PET-MAD-S 1.6 (machine-learned potential) predicts that Al₅P₃As₂ in I-4m2 has a bulk modulus K of 74 GPa.
MACE-MPA-0 (machine-learned potential) gives Zr₂V₃Mn in R-3m a bulk modulus K of 137 GPa.
GFN1-xTB (tight binding) gives IrCo₂NiSi₈ in C2/m a bulk modulus K of 141 GPa.
PET-OMat-S (machine-learned potential) predicts that GeSi₅ in P3m1 has a bulk modulus K of 82 GPa.
PBEsol predicts that HfTa in Cmmm has a bulk modulus K of 151 GPa.
PET-OMat-S (machine-learned potential) predicts that Ti₄Si₃Ge in P2/m has a bulk modulus K of 122 GPa.
PET-OMat-S (machine-learned potential) gives Au₄InAgSn₆ in P3m1 a bulk modulus K of 58 GPa.
PET-MAD-S 1.6 (machine-learned potential) gives HfMo₂N₃ in C2/m a bulk modulus K of 275 GPa.
vdW-DF-C09 predicts that In₂NP in P-4m2 has a bulk modulus K of 85 GPa.
PET-MAD-S 1.6 (machine-learned potential) gives Nb₄AsP₃ in P1 a bulk modulus K of 166 GPa.
PET-OMat-S (machine-learned potential) gives CdZnS₂ in P3m1 (lattice fixed to that of CdZnSe₂) a bulk modulus K of 29 GPa.
PET-OMAD-S (machine-learned potential) gives ZrCd₃ in I4/mmm a bulk modulus K of 82 GPa.
PET-MAD-S 1.6 (machine-learned potential) gives TaZrN₂ in P-6 a bulk modulus K of 241 GPa.
PBE predicts that NiRu in P4/mmm has a bulk modulus K of 257 GPa.
Experimentally, Na3As (P63/mmc) has a bulk modulus of 24.5 GPa (α). PBEsol predicts that Na₃As in P6₃/mmc has a bulk modulus K of 23 GPa.
Experimentally, Rh (Fm-3m) has a bulk modulus of 276 GPa (fcc). GFN1-xTB (tight binding) gives Rh a bulk modulus K of 192 GPa.
PBEsol gives ScCd₃C in Pm-3m (lattice fixed to that of ScAg₃C) a bulk modulus K of 172 GPa.
PET-OMat-S (machine-learned potential) gives RbAu₃PI in P3m1 a bulk modulus K of 9 GPa.
SevenNet-0 (machine-learned potential) gives Ru₂Co₃Zn₅ in P-6m2 a bulk modulus K of 109 GPa.
MACE-MPA-0 (machine-learned potential) predicts that ZnB₂ZrO₆ in R-3 has a bulk modulus K of 136 GPa.
Experiment gives SnSe (alpha-SnSe, GeS type, orthorhombic Pnma) a bulk modulus of 31.1 GPa (synchrotron powder XRD in DAC). PBE gives NaCl-type SnSe a bulk modulus K of 49 GPa.
PET-OMat-S (machine-learned potential) predicts that Ba₂RuTaO₆ in P4/mmm has a bulk modulus K of 158 GPa.
SevenNet-0 (machine-learned potential) predicts that TiSnSi2O8 in Immm has a bulk modulus K of 231 GPa.
Measurements on InTe (Fm-3m) find a bulk modulus of 69.7 GPa (6-coordinate). PBEsol predicts that InTe in Fm-3m has a bulk modulus K of 49 GPa.
GFN1-xTB (tight binding) gives In₆N₅P in Cm a bulk modulus K of 72 GPa.
PET-OMat-S (machine-learned potential) predicts that In₂Al₂P₃Sb in Amm2 has a bulk modulus K of 59 GPa.
PBEsol predicts that ScTaO₄ in Cmmm has a bulk modulus K of 203 GPa.
PBE gives SnCSi6 in P-42m a bulk modulus K of 90 GPa.
PET-MAD-S 1.6 (machine-learned potential) gives CuAlSn₂P₄ in I-4 a bulk modulus K of 71 GPa.
MACE-MPA-0 (machine-learned potential) predicts that Cd₆S₂Se₃Te in P3m1 has a bulk modulus K of 40 GPa.
PET-MAD-S 1.6 (machine-learned potential) gives Cd₄ZnS₅ in Imm2 a bulk modulus K of 62 GPa.
PET-OMat-S (machine-learned potential) gives CrTi3MoN5 in I4mm (remark: not the ground state) a bulk modulus K of 267 GPa.